DFT results

SiBiSe3 (P-31m), on the lattice of SiBiTe3
functional: r2SCAN+D3(BJ)
calculated band gap: 0.8 eV

MoSe₂ (P6₃mc)
functional: r²SCAN
calculated band gap: 0.0 eV
measured: MoSe2 (2H, P63/mmc): band gap 1.08 eV (300 K, photocurrent spectroscopy)

LiFe2Si (Fm-3m)
functional: GGA-PBEsol
calculated band gap: 0.0 eV

ordered AlP₀.₅Sb₀.₅ (P3m1), under 4 GPa
functional: r²SCAN
calculated band gap: 0.8 eV

Sr2MgS3 (P-3m1), on the lattice of Ca2MgS3
functional: LDA
calculated band gap: 1.8 eV

ScInGa2N4 (P2/m), +1% uniaxial strain along [001]
functional: HSE
calculated band gap: 1.9 eV

PbCl4 (C2/c), at 4.5 GPa
functional: HSE06+D3(BJ)
calculated band gap: 2.7 eV

ordered Sc₀.₅In₀.₂₅Ga₀.₂₅N (Pm), in the Sc₂InAlN₄ lattice
functional: HSE
calculated band gap: 2.8 eV

Li3PTeSe3 (Cm), -0.75% biaxial strain in the (100) plane
functional: M08-SO
calculated band gap: 4.5 eV

CsCl-type SrO
functional: HSE
calculated band gap: 4.3 eV
measured: SrO (Fm-3m): band gap 5.8 eV

Ca2CuO2I (R-3m)
functional: M06
calculated band gap: 4.2 eV

Ag₂Ni₃As (R3̄m)
functional: LDA
calculated band gap: 0.0 eV